Compound & Symmetry & Case & Method & Electron-phonon coupling λ & measured \\
\hline
Cu₃AsS₄ & P-43m & - & linear response in r2SCAN & 0.25 & - \\
In₂Ba & Imma & spin-orbit: if heavy & linear response in r2SCAN & 0.18 & - \\
La₃As₂Se & Immm & - & linear response in r2SCAN & 0.21 & - \\
Y₂N & R-3m & - & linear response in r2SCAN & 0.47 & - \\
Zr3TiN4 & R-3m & - & linear response in r2SCAN & 0.84 & - \\
RbRhP & P4/nmm & - & linear response in r2SCAN & 0.25 & - \\
Ho5S7 & C2/m & - & linear response in r2SCAN & 0.26 & - \\
VHfB₄ & P6/mmm & - & linear response in PBEsol & 0.32 & - \\
HfIn₃O₆ & R-3 & - & linear response in r2SCAN & 0.68 & - \\
Rh₃Se₈ & R-3 & - & linear response in r2SCAN & 0.24 & - \\
bcc columbium & - & - & linear response in r2SCAN & 1.60 & electron–phonon coupling constant = 1.04 (bcc, tunnelling, proximity electron tunneling spectroscopy) \\
ErZn2 & Imma & - & linear response in r2SCAN & 0.43 & - \\
MAX-phase Ti₂GeC & - & spin-orbit: if heavy & linear response in r2SCAN & 0.36 & - \\
copper diselenide & Pa-3 & - & linear response in PBEsol & 0.66 & - \\
Mo2B3 & P63/mmc & - & linear response in r2SCAN & 0.74 & - \\
digallium selenide & P-3m1 & - & linear response in r2SCAN & 0.76 & - \\